compound; symmetry; experiment; method; remark; highest zone-center phonon frequency [cm⁻¹]
Mo3NaS3; P6_3/m; -; DFT-PBE; without LO-TO splitting; 351
PtCoW2P2; Pmn2_1; -; MACE-MPA-0 (machine-learned potential); without LO-TO splitting; 406
Al2NP; P3m1; -; BLYP; without LO-TO splitting; 611
Au4ZrLu; C2/m; -; DFT-PBE; without LO-TO splitting; 176
Sn2PbSSe2; P-3m1; -; DFT-PBEsol; without LO-TO splitting; 197
RbC8; P6/mmm; RbC8 (Fddd): highest zone-centre phonon 1490 cm⁻¹ (4 K, Raman); DFT (LDA); without LO-TO splitting; 1417
TiNb2Al9; C2/m; -; PET-OMat-S (machine-learned potential); without LO-TO splitting; 375
PdCoFe2; Cmcm; -; EAM (force field); without LO-TO splitting; 301
SnCuAgSe3; Cm; -; PET-MAD-S 1.6 (machine-learned potential); without LO-TO splitting; 230
SrAgCuSi; R3m; -; PET-MAD-S 1.6 (machine-learned potential); without LO-TO splitting; 267
HfTiSi4; F222; -; PET-OMat-S (machine-learned potential); without LO-TO splitting; 384
Ni2Pd3Co; C2/m; -; PET-OMat-S (machine-learned potential); without LO-TO splitting; 249
ordered NiGe0.5Si0.5; Pmn2_1; -; PET-OMat-S (machine-learned potential); without LO-TO splitting; 384
HgCd5Se3Te3; Cm; -; PET-OMat-S+D3(BJ) (machine-learned potential); without LO-TO splitting; 180
Cu2AgNi; P2_1/m; -; MACE-MPA-0 (machine-learned potential); without LO-TO splitting; 258
Mo3TiS6Se2; Cm; -; PET-MAD-S 1.6+D3(BJ) (machine-learned potential); without LO-TO splitting; 411
ordered Ta0.5Nb0.5As2; Cm; -; DFT-PBEsol; without LO-TO splitting; 290
W3VGe2Si6; C2/m; -; PET-OMAD-S (machine-learned potential); without LO-TO splitting; 398
Zr4CAs4; I4/mmm; -; DFT-PBEsol; without LO-TO splitting; 370
CoCu; P-3m1; -; MACE-MPA-0 (machine-learned potential); without LO-TO splitting; 247
ordered PbS0.6Te0.4; R-3m; -; PET-MAD-S 1.6 (machine-learned potential); without LO-TO splitting; 231
Li3InGa; R3m; -; RPBE; without LO-TO splitting; 360
MgZnBr4; C2/m; -; PBE+D3(BJ); without LO-TO splitting; 281
ordered PdTe0.5Se1.5; P2_1; -; DFT-PBE; without LO-TO splitting; 246
ordered RuGe0.5Si0.5; P4/mmm; -; DFT-PBEsol; without LO-TO splitting; 406
Al2CuCo; Cmmm; -; EAM (force field); without LO-TO splitting; 328
AuCo3; Pm-3m; -; EAM (force field); without LO-TO splitting; 249
Cu2NiCo; I-4m2; -; SevenNet-0 (machine-learned potential); without LO-TO splitting; 232
HfAl2CdO6; P-3m1; -; DFT-PBE; without LO-TO splitting; 915
Ba2MnO3; C2/c; -; rigid-ion Morse (force field); "not the ground state; without LO-TO splitting"; 629
CoNiGeSi; P21/m; -; PET-OMat-S (machine-learned potential); without LO-TO splitting; 396
InSc5N6; C2/m; -; PET-OMAD-S+D3(BJ) (machine-learned potential); without LO-TO splitting; 637